Calculated properties

Compound; Symmetry; Functional; Remark; Calculated band gap [eV]; measured
monoclinic LiLaO2; P21/c, no. 14; HSE; -; 5.2; -
orthorhombic In2AlN3; Cmc21, no. 36; DD-r²SCANH with spin-orbit coupling; -; 2.4; -
cubic Pb15SnTe16; Im-3m, no. 229; HSEsol; -; 0.8; -
Sr2ZnN2; I4/mmm; HSE; -; 1.7; -
monoclinic NaFeAs2O7; P21/c, no. 14; HSE; -; 4.1; -
orthorhombic ordered Cu2Te0.5Se2.5; Pmmn, no. 59; r²SCAN; -; 0.0; -
tetragonal CaCuSF; P4/nmm, no. 129; HSE; -; 2.9; -
tetragonal Nb5GaSn2; I4/mcm, no. 140; r²SCAN+rVV10; -; 0.0; band gap 0 eV (a metal, no gap)
orthorhombic Dy3Ir3Ga8; Immm, no. 71; r²SCAN; 4f levels left out; 0.0; -
(XeF2)(IF5); I4/m; HSE; -; 4.8; -
Ba7PdTa16O48; P31m; B3LYP; -; 3.1; -
monoclinic Ag2CdSiTe2S2; C2, no. 5; HSE; -; 1.6; -